At the PBE level, ZnBeSe2 in I-42d, no. 122 (remark: without LO-TO splitting) shows a highest Γ-point phonon frequency of 501 cm^-1. According to r2SCAN, wurtzite indium monoantimonide in P63mc, no. 186 (+2% biaxial strain in the (0001) plane) has a strain energy of 7.938 meV atom⁻¹ and a mean in-plane stress σ∥ (positive = tensile) of 1.732 GPa. At the PBE+D3(BJ) level, W3MoS8 in Imm2 (+1% biaxial strain in the (010) plane) shows a longest Mo–X distance (X = first-shell neighbor) of 2.414 Å and a relative change in the (010) interplanar spacing of -0.317 %. At the PBEsol level, Mn3Co3Ni2N2 in P4mm shows a density of states within about 0.2 eV of the Fermi energy of 1.149 states/eV per atom, a spin polarisation near the Fermi level of -31.56 % and a maximum local spin moment of 2.231 μ_B. Experimentally, ZnCd5O6 (alloy, Fm-3m) has a band gap of 1.09 eV (film, ARPES). At the HSE06 level, ZnCd5O6 in P-3m1, no. 164 (at 5 GPa) (remark: doubtful: the step to a band edge, which was taken from another method's bands, may not hold here) shows a calculated bandgap energy of 1.11 eV. According to AM05, CdPt3 in Pm-3m, no. 221 has a calculated bandgap energy of 0.00 eV. At the MACE-MPA-0 (machine-learned potential) level, Zr3TiO8 in P-4m2 (at 4 GPa) shows an atomic volume of 11.1 Å3/atom. According to PET-OMat-S (machine-learned potential), dimagnesium titanate in P4122, no. 91 has an atomic volume of 11.1 Å3/atom. At the WC level, NbBiCa2O6 in P4/mmm, no. 123 (remark: doubtful) shows a density of states within about 0.2 eV of the Fermi energy of 0.148 states/eV per atom. According to MS2, InMn6Sb in P-6m2, no. 187 (spins ferromagnetic) has a magnetic moment of 1.26 μ_B/atom. At the PBE+D3(BJ) level, MoW3S5Se3 in Cm, no. 8 shows an E_f of -0.81 eV per atom. At the PBE level, NiCoGe2 in P21, no. 4 (on the lattice of CoPdGe2) shows a density of states within about 0.2 eV of the Fermi energy of 0.548 states/eV per atom. At the LDA level, Zn6S4SeTe in P3m1, no. 156 shows an E_f of -0.77 eV per atom. Experiment gives PdHfSi (Pnma) a volume of 16.05 Å³/atom (diffraction). According to PBE, PdHfSi in Pnma, no. 62 has an atomic volume of 16.3 Å3/atom. According to PBEsol, ordered Zr0.75Ti0.25Si in Pm, no. 6 has a density of states within about 0.2 eV of the Fermi energy of 0.285 states/eV per atom. At the PBE level, CoMnGeSi11 in P21, no. 4 shows an E_f of 0.12 eV per atom. According to PBE, TiTa2C3 in Immm, no. 71 has a longest Ti–X distance (X = first-shell neighbor) of 2.218 Å. At the LDA level, niobia in Pmm2, no. 25 shows a hole conductivity effective mass (directional harmonic mean) of 1.902 m_0. At the r2SCAN+D3(BJ) level, 1T-TiSe2 in P-3m1 (-1% biaxial strain in the (0001) plane) shows a lowest zone-center optical phonon frequency (negative if imaginary) of 146.0 cm^-1. At the PBEsol level, Zr2SnGeO8 in Cmm2 shows a K0 of 207 GPa. In the lab, unstrained Al3Lu (Pm-3m) shows a band gap of 0 eV (a metal, no gap). According to PBE, L12 Al3Lu (-1% biaxial strain in the (001) plane) has a calculated bandgap energy of 0.00 eV. According to r2SCAN, GaInS3 in C2/m, no. 12 (-0.5% biaxial strain in the (001) plane) has a longest In–X distance (X = first-shell neighbor) of 2.822 Å and a relative change in the (001) interplanar spacing of 0.267 %. According to AM05, Co3RuSi8 in C2/m, no. 12 (at 6 GPa) has a density of states within about 0.4 eV of the Fermi energy of 0.386 states/eV per atom. According to MACE-MPA-0 (machine-learned potential), NaLaTi2O6 in I-42m (at 8 GPa) has an atomic volume of 11.3 Å3/atom.